NiAg5 (space group Cmmm), +1.5% (001) biaxial strain, out-of-plane dimension fixed by r2SCAN meta-GGA -> calculated band gap 0.00 eV
TiNbAl6 (space group Cmmm) by HISS+SOC -> calculated band gap 0.00 eV
ε-Hf3N2, at 4.5 gigapascals by HSE06 hybrid DFT -> calculated band gap 0.00 eV
Co4PtAl5 (space group P4/mmm), +1.12% shear strain between [110] and [001] by HSE06 hybrid DFT -> calculated band gap 0.00 eV
BaMgGa (space group P4/nmm) by WC -> calculated band gap 0.00 eV
Rh2PdAl3 (space group P4/mmm) by optB88-vdW -> calculated band gap 0.00 eV
face-centered cubic iridium, +1.6% (111) biaxial strain, out-of-plane dimension fixed by HSE06 hybrid DFT -> calculated band gap 0.00 eV; vs measured: unstrained Ir (Fm-3m): band gap = 0 eV (a metal, no gap)
ZrCuIn2 (space group P4/mmm) by LAK -> calculated band gap 0.00 eV
InAl2B2As5 (space group Imm2) by TM -> calculated band gap 0.00 eV
CaTe (space group P63/mmc), at 1.5 GPa, started as NiAs type by HISS -> calculated band gap 2.73 eV; vs measured: CaTe (Fm-3m) at ambient pressure: optical gap = 4.1 eV
kotulskite (PdTe) (space group P63/mmc), -1.2% uniaxial strain along [1-100] by HSE06 hybrid DFT -> calculated band gap 0.00 eV; vs measured: unstrained PdTe (NiAs type, P63/mmc): band gap = 0 eV (a metal, no gap)
Mg2SnSiN4 (space group I-42m), uniaxial [100] strain of -4.5% by PBEsol+D3(BJ) -> calculated band gap 1.41 eV
SrCaPb2O6 (space group Pmc2_1) by HISS -> calculated band gap 1.93 eV
MgCd2Zn2O5 (space group R3m) by r²SCAN+D3(BJ) -> calculated band gap 0.71 eV
Sn3Ge2 (space group Imm2), at 0.5 gigapascals by HSE06 hybrid DFT -> calculated band gap 0.00 eV
MgCdZnSeS2 (space group C2) by r²SCAN-L -> calculated band gap 2.00 eV
AgIrS2 (space group R-3m) by HSE06 hybrid DFT -> calculated band gap 1.84 eV
LiSnN (space group P63mc) by DD-r²SCANH -> calculated band gap 1.64 eV
Pt4Sn (space group I4/m) by HSE06 hybrid DFT -> calculated band gap 0.00 eV
Cd3Zn3SeTe5 (space group P3m1), +2% uniaxial strain along [0001] by HSE06 hybrid DFT -> calculated band gap 1.09 eV
BaPb2SnTe4 (space group P4/mmm) by GW (G₀W₀@r²SCAN) -> calculated band gap 0.75 eV
NaLiZrF6 (space group P312) by HSE06 hybrid DFT -> calculated band gap 9.35 eV
Cs2AuBi (space group Cmcm) by DFT (PBEsol) -> calculated band gap 0.91 eV
Cu4TiTe4 (space group I-42m), uniaxial [110] strain of -0.75% by HISS+SOC -> calculated band gap 1.54 eV